We ran DFT-r2SCAN on TcBe4Si in F-43m, No. 216 and found that its mean atomic volume is 9.2 A^3/atom.

When BaCa2Os4Si4 in I4mm, No. 107 is calculated with DFT-r2SCAN, the mean atomic volume is 20.9 A^3/atom.

When HfCo3 in Cmcm, No. 63 is calculated with DFT-r2SCAN, the mean atomic volume is 13.0 A^3/atom.

We ran r2SCAN+U on Cu5AuGe5BO18 in P1 and found that its mean atomic volume is 16.5 A^3/atom.

We ran r2SCAN+rVV10 on CaMgSn2S4 in R-3m, No. 166 and found that its mean atomic volume is 22.5 A^3/atom.

We ran r2SCAN+rVV10 on Tl4WTeO12 in P321 and found that its mean atomic volume is 13.2 A^3/atom.

We ran DFT-PBEsol on MgHfPd in P4/nmm and found that its mean atomic volume is 18.1 A^3/atom.

When Zr3SnN2 in P63/mmc is calculated with DFT-r2SCAN, the mean atomic volume is 15.4 A^3/atom.

We ran DFT-r2SCAN on La5Si3 in I4/mcm, No. 140 and found that its mean atomic volume is 28.2 A^3/atom. Measurements on it find a volume of 28.05 Å³/atom (diffraction).

When BaZr4Re3Bi in P4/nmm, No. 129 is calculated with DFT-PBEsol, the mean atomic volume is 22.9 A^3/atom.

When marcasite CoS2 is calculated with r2SCAN+rVV10, the mean atomic volume is 14.3 A^3/atom. Experimentally, CoS2 (Pa-3) has a volume of 14.16 Å³/atom (295 K, diffraction).

We ran DFT-r2SCAN on IrAl3 in P6_3/mmc, No. 194 and found that its mean atomic volume is 15.3 A^3/atom.

When Ta4Mo3Te14 in P-62c, No. 190 is calculated with r2SCAN+rVV10, the mean atomic volume is 27.5 A^3/atom.

When LiLa2O2 in I4/mmm, No. 139 is calculated with DFT-r2SCAN, the mean atomic volume is 23.9 A^3/atom.

We ran DFT-r2SCAN on Co2NbAl in Cmcm and found that its mean atomic volume is 13.2 A^3/atom.

When Li4SrSb2 in R-3m, No. 166 is calculated with HSE06+D3, the mean atomic volume is 21.1 A^3/atom.

When Ti6RhGa in P4/mmm is calculated with DFT-r2SCAN, the mean atomic volume is 16.1 A^3/atom.

When SrMgSbF in R-3m is calculated with r2SCAN+rVV10, the mean atomic volume is 25.0 A^3/atom.

When ZnVO3F in Pmn21 is calculated with r2SCAN+rVV10, the mean atomic volume is 10.4 A^3/atom.

When Fe6GeSb3 in P6_3/m, No. 176 is calculated with DFT-r2SCAN, the mean atomic volume is 17.1 A^3/atom.

We ran DFT-r2SCAN on Zr8Ga3Ge11BiTe in Amm2, No. 38 and found that its mean atomic volume is 19.1 A^3/atom.

When InBS3 in R-3, No. 148 is calculated with r2SCAN+rVV10, the mean atomic volume is 19.9 A^3/atom.

When PmCrO3 in Pnma, No. 62 is calculated with DFT-r2SCAN, the mean atomic volume is 11.4 A^3/atom.

When RaZrO3 in Pm-3m, No. 221 is calculated with r2SCAN+rVV10, the mean atomic volume is 15.2 A^3/atom.